Simulation summary

Crystal  Space group  observed  Method  Remark  Highest optical phonon frequency at Γ [cm-1]
MgCuBiBr  P4/mmm  -  PET-OMat-S (machine-learned potential)  without LO-TO splitting  194
tetragonal WSi2  I4/mmm  WSi2 (I4/mmm): highest zone-centre phonon 450 cm⁻¹ (film, Raman scattering)  rev-vdW-DF2  without LO-TO splitting  442
BaCaRu2O6  P4/mmm  -  SevenNet-l3i5 (machine-learned potential)  without LO-TO splitting  656
TaCrCN  Pmm2  -  SevenNet-0 (machine-learned potential)  without LO-TO splitting  575